Computed values

ZnV2O6 [Pbcn]
functional: a learned potential, at 300 K with vibrations, on a structure that the potential relaxed and DFT didn't
volume at 300 K with vibrations by a learned potential: 10.15 Å³ per atom
measured: ZnV2O6 (C2): volume = 11.07 Å³/atom (diffraction)